Simulation summary

DFT (LDA) predicts that ordered Al2Zr0.5Hf0.5O5 [Amm2] (remark: doubtful) has a CBM effective mass of 1.60 mₑ.

B1WC gives tricesium hexafluoroscandate [Fm-3m] a computed electronic band gap of 8.1 eV.

DFT-PBEsol gives Pt5ScSb [P4/mmm] (+2.4% uniaxial strain along [100]) a N(E) within ~0.2 eV of E_F of 0.157 states/eV per atom, an energy relative to the unstrained structure of 5.021 meV atom⁻¹ and a uniaxial stress (tension positive) of 4.029 GPa.

PBE0 predicts that Sc3GaSe3S3 [R3] (on the lattice of Sc3InSe3S3) has a computed electronic band gap of 2.3 eV.

DFT (r2SCAN) predicts that In3PdIrHf3 [P-6] (-1% biaxial strain in the (11-20) plane) has a mean atomic volume of 20 A^3/atom.

N12-SX predicts that Bi2SrS4 [R-3m] (on the lattice of CaBi2S4) has a computed electronic band gap of 1.9 eV.

PET-OMat-S (machine-learned potential) predicts that Pb5Se7 [C2/m] has a mean atomic volume of 30 A^3/atom.

hybrid DFT (HSE06) predicts that Ag2ScSbS4 [P2/m] has a computed electronic band gap of 1.0 eV.

rev-vdW-DF2 gives PtNbMo2Se8 [P2/m] (at 2 GPa) a mean atomic volume of 20 A^3/atom.

DFT (r2SCAN) gives Mg3Be2Se2Te3 [R3m] (+2% biaxial strain in the (0001) plane, other dimensions held) a computed direct band gap of 1.948 eV.

DFT-PBEsol predicts that Hg2PbBi5 [Cm] (+0.8% biaxial strain in the (010) plane) has a largest Hg–ligand distance in the first coordination shell of 3.907 Å and a strain along the (010) plane normal of -1.132 %.

DFT (r2SCAN) predicts that ordered Ga2.5Al0.5NSb2 [P3m1] (on the lattice of Ga5AlN2As4) has a N(E) within ~0.4 eV of E_F of 0.143 states/eV per atom.

HSE12 predicts that BiIn5Au6 [R32] (+4.5% uniaxial strain along [1-100]) has a mean atomic volume of 23 A^3/atom.

SevenNet-l3i5 (machine-learned potential) predicts that CaCu2O2 [I41/amd] has a mean atomic volume of 13 A^3/atom.

DFT (r2SCAN) gives La2Rh2PdSn3 [Amm2] a density of 8.318 g cm⁻³, an avg. NN distance r_NN of 2.813 Å, a lattice parameter along the a axis of 4.537 Å, a cell length b of 4.361 Å, a unit-cell edge length c of 19.09 Å and an average first-shell bond length around the Sn site of 2.656 Å.

rSCAN predicts that HfRu2Cu [P4/mmm] has a N(E) within ~0.2 eV of E_F of 1.073 states/eV per atom and a mean Fermi velocity ⟨v_F⟩ of 3.513 10⁵ m/s.

DFT-PBEsol predicts that Al4Pd5Hf [P4/mmm] has a frequency of the lowest Γ-point optical mode (negative values denote imaginary frequencies) of 58.66 cm⁻¹.

PBEsol+D3 predicts that In2AlSe3 [P1] (+2.4% uniaxial strain along [010]) has a computed direct band gap of 0.722 eV.

DFT (r2SCAN) gives ordered PbS0.25Te0.75 [R-3m] (+3% biaxial strain in the (0001) plane) a strain along the (0001) plane normal of -3.157 %.

hybrid DFT (HSE06) gives Sn2H2Cl4 [P21/c] (at 1 GPa) a computed direct band gap of 4.297 eV and a hole effective mass (harmonic mean over directions) of 1.510 mₑ.

Experiment gives unstrained In2Ag (I4/mcm) a volume of 22.17 Å³/atom (diffraction). PET-MAD-S 1.6 (machine-learned potential) gives φ-In2Ag (+1.5% uniaxial strain along [001]) a mean atomic volume of 23 A^3/atom.

DFT-PBEsol predicts that Co5Mn3 [Pmm2] has a net magnetic moment μ of 0.3 Bohr magnetons per atom.

TASK predicts that Pb2Cr [P6222] has a net magnetic moment μ of 1.6 Bohr magnetons per atom.

DFT (r2SCAN) predicts that Co2NbZr2 [Immm] has a frequency of the lowest Γ-point optical mode (negative values denote imaginary frequencies) of 121.3 cm⁻¹.

DFT (r2SCAN) gives Ag2Cu4Ir [Imm2] a mean atomic volume of 14 A^3/atom.

HSEsol predicts that Al6MoNb [P4/mmm] has a mean atomic volume of 15 A^3/atom.

PET-OMat-S (machine-learned potential) gives HfTa2TiO8 [P2/m] (at 5 GPa) a mean atomic volume of 12 A^3/atom.

rev-vdW-DF2 predicts that ZrAg2Cl6 [R-3] has a mean atomic volume of 24 A^3/atom.

DFT (LDA) gives TiSn2S3Te3 [P3m1] (on the lattice of Sn2ZrS3Te3) (remark: doubtful) a N(E) within ~0.2 eV of E_F of 0.334 states/eV per atom.

AM05 predicts that VMnCoS4 [Cm] (spins up-up-down) has a highest spin moment of any atom of 1.283 Bohr magnetons.

MS-PBEl predicts that Mn6C [P-31m] has a heat of formation of 0.2 eV per atom.

Measurements on HfO2 (monoclinic, P21/c) find a smallest direct gap of 5.61 eV (powder, 300 K, diffuse reflectance). GW (G0W0 from PBEsol) predicts that hafnium(IV) oxide [Pa-3] has a computed direct band gap of 6.074 eV and a median optical transition energy of 10.66 eV.